Calculated properties

GaP (R-3m), +0.5% biaxial strain in the (11-20) plane; PBEsol; c: 19.16 Å; density ρ: 4.110 g/cc; average nearest-neighbor distance ⟨d_NN⟩: 2.292 Å; smallest first-neighbour distance of gallium: 2.373 Å; distance from Ga to its farthest first-shell neighbor: 2.461 Å; ε_⊥ (normal to the (11-20) plane): -0.241 %; vs measured: unstrained GaP (F-43m): density = 4.13 g/cm³ (theoretical density)
MgSn3O4, 2D form; LDA; calculated VBM–CBM gap: 2.55 eV
GaInPSb (Pmm2, no. 25); LDA; B_0: 62 GPa
β-quartz SiO2, ε_[1-100] = +0.5%, uniaxial; MACE-MPA-0 (machine-learned potential); E_strain: 0.144 meV atom⁻¹; tension-positive uniaxial stress: 0.656 GPa
ZrMoC2 (R-3m), -3.6% uniaxial strain along [0001]; PBE; calculated VBM–CBM gap: 0.00 eV
Fe4NbSc (F-43m, no. 216); SevenNet-0 (machine-learned potential); cell volume per atom: 13.5 Å^3/atom
Fe5MnSe6 (P-3m1, no. 164), +2.4% equibiaxial strain in (0001), other strain components zero; LDA; average nearest-neighbor distance ⟨d_NN⟩: 2.417 Å; smallest first-neighbour distance of selenium: 2.390 Å; distance from Se to its farthest first-shell neighbor: 2.540 Å
Al3Cu (R-3m, no. 166); LDA (remark: doubtful); ⟨v_F⟩: 10.25 10⁵ m/s
MoTa5N6 (Pmm2, no. 25); r²SCAN; density ρ: 14.02 g/cc; average nearest-neighbor distance ⟨d_NN⟩: 2.214 Å; cell length a: 2.938 Å; lattice parameter b: 8.622 Å; c: 5.071 Å; mean distance d_avg of the 6 nearest atoms from the Mo site: 2.218 Å
WMoTe4, 2D form, biaxial in-plane strain ε = +0.75%; Stillinger-Weber (force field) (remark: without LO-TO splitting); highest Γ-point phonon frequency: 315 cm⁻¹
InAl2GaO6 (R3, no. 146), [1-100]–[0001] shear strain: +0.75%; r²SCAN (remark: doubtful); direction-averaged hole mass m_h (harmonic mean): 1.843 m_e
MoReSe4, sheet, +1.5% biaxial strain in its plane; PBEsol; density of electronic states g(E) within roughly 0.2 eV on either side of the Fermi level: 0.478 states/eV per atom; E_strain: 4.747 meV atom⁻¹; mean normal membrane stress (tension positive): 1.574 N/m
SiSn (Pm-3m, no. 221); PET-OMAD-S (machine-learned potential); formation energy per atom: 0.37 eV atom⁻¹
BiCuSeCl2 (Cmcm, no. 63), biaxial ε_∥ = +2.4%, (001) plane; r2SCAN+D3(BJ); calculated VBM–CBM gap: 0.85 eV; vs measured: unstrained BiCuSeCl2 (Pnma): band gap = 1.33 eV (powder, 300 K, diffuse reflectance)
SnSi11 (C222, no. 21), biaxial ε_∥ = -1.5%, (001) plane; GFN1-xTB (tight binding); density of electronic states g(E) within roughly 0.4 eV on either side of the Fermi level: 0.502 states/eV per atom; E_strain: 6.309 meV atom⁻¹; avg. in-plane stress (+ = tension): -3.945 GPa
Hg2SSe (Pmc21, no. 26); PBEsol; relative energy vs. Cm ordering: -2.369 meV atom⁻¹
CoCdO2 (Cmmm, no. 65); MACE-MPA-0 (machine-learned potential); cell volume per atom: 12.2 Å^3/atom
Cu2YLaSb4 (P4mm, no. 99), ε_[100] = +1.2%, uniaxial; r²SCAN; cell volume per atom: 24.1 Å^3/atom
Zr2PbCaO6 (P4/mmm, no. 123); r²SCAN; calculated minimum direct band gap: 3.348 eV
FeTeSe (Pmn21, no. 31); PBE; distance from Se to its farthest first-shell neighbor: 2.762 Å
SbGa5As6 (P31m, no. 157); PET-MAD-S 1.6 (machine-learned potential) (remark: without LO-TO splitting); highest Γ-point phonon frequency: 253 cm⁻¹
NaTiNb2O6 (P4/mmm); MACE-MPA-0 (machine-learned potential); softest optical mode frequency at q = 0 (negative if unstable): -194.9 cm⁻¹
HfSSe (P3m1, no. 156), biaxial ε_∥ = +1%, (0001) plane; LDA; cell volume per atom: 22.4 Å^3/atom
bcc Sb; PBE (remark: doubtful); density ρ: 7.480 g/cc; vs measured: Sb (phase not stated): density = 6.691 g/cm³ (298 K, compressed)